Computed values

V3Ra2K2F12 (space group R-3m)
functional: r²SCAN+rVV10
ρ: 5.48 g/cc
energy above the convex hull of competing phases: -6 meV per atom
cohesive energy per atom: 5.05 eV per atom

ZnRu2Mo (space group Fm-3m)
functional: DFT-r2SCAN
volume per atom: 14.0 A^3/atom

quaternary Heusler CoFeMnSi
functional: DFT-r2SCAN
maximum local magnetic moment: 2.82 Bohr magnetons
spontaneous magnetization: 1.08 T
abs(P(EF)): 98 %
energy of the lowest non-ferromagnetic order relative to the ferromagnetic state: 59 meV per magnetic atom
observed: ordered moment 2.22 μB (polycrystal, for Mn, 295 K, XMCD sum rules), saturation moment per atom 0.8825 μB (single crystal, 50 K, magnetometry)

KAl2F7 (space group I4/mmm)
functional: DFT-r2SCAN
magnetic moment: 0.00 Bohr magnetons per atom